DFT-PBE gives Zn2CdS3 in P3m1 a lattice constant a of 3.952 angstrom, a unit cell dimension c of 9.785 angstrom, a ρ_calc of 4.258 g/cm³, a ⟨dNN⟩ of 2.385 angstrom, a smallest first-neighbour distance of sulfur of 2.345 angstrom and a d_max from S to its first coordination shell of 2.553 angstrom. DFT-PBEsol predicts that ordered InP0.5As0.25Sb0.25 in Pmm2 has a lattice constant a of 4.301 angstrom, a b of 8.626 angstrom, a unit cell dimension c of 6.092 angstrom, a ρ_calc of 5.274 g/cm³ and a ⟨dNN⟩ of 2.608 angstrom. DFT-PBE predicts that Al3Ga3As5Sb in P3m1 has a lattice constant a of 4.120 angstrom, a unit cell dimension c of 20.20 angstrom, a ρ_calc of 4.400 g/cm³, a ⟨dNN⟩ of 2.500 angstrom, a smallest first-neighbour distance of gallium of 2.496 angstrom and a d_max from Ga to its first coordination shell of 2.676 angstrom. DFT (r2SCAN) predicts that Cu3ZrO4 in P2/m (at 1.5 GPa) has a lattice constant a of 5.457 angstrom, a b of 3.172 angstrom, a unit cell dimension c of 6.036 angstrom, a ρ_calc of 5.730 g/cm³, a ⟨dNN⟩ of 1.887 angstrom and a mean distance d_avg of the 6 nearest atoms from the Zr site of 2.092 angstrom. DFT (r2SCAN) gives Cd3SSeTe in P3m1 (+1.5% biaxial strain in the (0001) plane) a lattice constant a of 4.441 angstrom, a unit cell dimension c of 10.61 angstrom, a ρ_calc of 5.278 g/cm³, a ⟨dNN⟩ of 2.647 angstrom, a smallest first-neighbour distance of selenium of 2.665 angstrom and a d_max from Se to its first coordination shell of 2.690 angstrom. DFT-PBEsol predicts that CoNiSi4 in R-3m (-1.5% uniaxial strain along [0001]) has a lattice constant a of 3.784 angstrom, a unit cell dimension c of 18.20 angstrom, a ρ_calc of 5.075 g/cm³, a ⟨dNN⟩ of 2.279 angstrom, a smallest first-neighbour distance of nickel of 2.320 angstrom and a d_max from Ni to its first coordination shell of 2.325 angstrom. rev-vdW-DF2 gives Sb2B3As5 in Fmm2 (at 0.5 GPa) (remark: doubtful) a lattice constant a of 5.600 angstrom and a unit cell dimension c of 7.076 angstrom. DFT-PBEsol predicts that NiCuSeTe in R3m (at 4 GPa) has a lattice constant a of 3.614 angstrom, a unit cell dimension c of 17.49 angstrom, a ρ_calc of 8.279 g/cm³, a ⟨dNN⟩ of 2.484 angstrom, a smallest first-neighbour distance of selenium of 2.436 angstrom and a d_max from Se to its first coordination shell of 2.507 angstrom. DFT (LDA) gives SnZnCu2O4 in P-3m1 (at 4 GPa) a lattice constant a of 3.155 angstrom, a unit cell dimension c of 11.34 angstrom, a ρ_calc of 6.370 g/cm³, a ⟨dNN⟩ of 1.855 angstrom, a smallest first-neighbour distance of tin of 2.139 angstrom and a d_max from Sn to its first coordination shell of 2.139 angstrom. DFT (r2SCAN) gives ordered GaP0.5As0.5 in Cm a lattice constant a of 13.03 angstrom, a b of 3.929 angstrom, a unit cell dimension c of 11.11 angstrom, a ρ_calc of 4.751 g/cm³, a ⟨dNN⟩ of 2.382 angstrom and a β (conventional cell) of 115.2 degrees. DFT-PBEsol predicts that zinc telluride in P63mc has a lattice constant a of 4.278 angstrom, a unit cell dimension c of 27.99 angstrom, a ρ_calc of 5.777 g/cm³, a ⟨dNN⟩ of 2.620 angstrom, a smallest first-neighbour distance of tellurium of 2.618 angstrom and a d_max from Te to its first coordination shell of 2.630 angstrom. Experimentally, ZnTe (cubic, F-43m) has a density of 5.72 g/cm³ (298 K). DFT-PBEsol predicts that Hf2Zr2TiN5 in R-3m (-1% biaxial strain in the (0001) plane) has a lattice constant a of 3.128 angstrom, a unit cell dimension c of 38.98 angstrom, a ρ_calc of 9.912 g/cm³, a ⟨dNN⟩ of 2.210 angstrom, a smallest first-neighbour distance of nitrogen of 2.168 angstrom and a d_max from N to its first coordination shell of 2.285 angstrom. DFT-PBE predicts that Sn3MgO4 in P4mm (at 3 GPa) has a lattice constant a of 5.401 angstrom, a unit cell dimension c of 4.592 angstrom, a ρ_calc of 5.510 g/cm³, a ⟨dNN⟩ of 2.084 angstrom and a mean distance d_avg of the 4 nearest atoms from the Mg site of 2.000 angstrom. DFT-PBE gives Ti2Si2N4SO in Cm a lattice constant a of 5.336 angstrom, a b of 9.855 angstrom, a unit cell dimension c of 5.192 angstrom, a ρ_calc of 3.158 g/cm³, a ⟨dNN⟩ of 1.797 angstrom and a β (conventional cell) of 99.58 degrees. DFT-PBE gives NiZr2P in P21/m (+0.8% biaxial strain in the (001) plane) a lattice constant a of 5.305 angstrom, a b of 3.677 angstrom, a unit cell dimension c of 7.440 angstrom, a ρ_calc of 6.659 g/cm³, a ⟨dNN⟩ of 2.511 angstrom and a smallest first-neighbour distance of zirconium of 2.674 angstrom. Experiment gives NiZr2P (P21/m) a = 5.264, b = 3.676, c = 7.293 Å (experimental cell quoted from ICSD 84826, on the paper's own axes). DFT-PBE predicts that ordered In0.5GaAl0.5O3 in Cm has a lattice constant a of 12.52 angstrom, a b of 3.130 angstrom, a unit cell dimension c of 6.068 angstrom, a ρ_calc of 5.421 g/cm³, a ⟨dNN⟩ of 1.898 angstrom and a β (conventional cell) of 103.7 degrees.